* 2H-copper aluminum oxide (#194), at 8 GPa: DFT-HSE06 theoretical electronic band gap 3.7 eV
* monoclinic InGa₂Al₃As₄Sb₂ (#8), -1.5% uniaxial strain along [100]: TASK theoretical electronic band gap 1.1 eV
* tetragonal LiAgGa₂S₄ (#82): DD-RSH-CAM theoretical electronic band gap 3.8 eV
* Ag2HfAs2 (P-3m1): DFT (LDA) theoretical electronic band gap 0.0 eV
* L12 TaRh3 (Pm-3m), -1.2% uniaxial strain along [001]: DFT-HSE06 theoretical electronic band gap 0.0 eV
* monoclinic PbCl₂ (lead chloride) (#11), +1.5% biaxial strain in the (100) plane, other dimensions held: DSH theoretical electronic band gap 5.4 eV; vs lab value: PbCl2 (Pnma): band gap = 4.86 eV (probably a direct gap, at an unstated temperature, from optical spectra, on microcrystals embedded in NaCl)
* YIrSi3 (I4mm): OFR2 theoretical electronic band gap 0.0 eV
* ZrAuCuZn (F-43m): DFT-PBEsol theoretical electronic band gap 0.0 eV
* triclinic Bi₄O₇ (#2), -3% biaxial strain in the (100) plane: r2SCAN+D4 theoretical electronic band gap 1.4 eV; vs lab value: unstrained Bi4O7 (P-1): band gap = 1.82 eV (powder, UV-vis diffuse reflectance)
* In5Sb3Te3 (Pmm2): HISS theoretical electronic band gap 1.0 eV
* tetragonal SrC₂ (strontium carbide) (#136): BEEF-vdW theoretical electronic band gap 2.2 eV
* tetragonal SbB₃N₄ (#115): DFT (LDA) theoretical electronic band gap 0.0 eV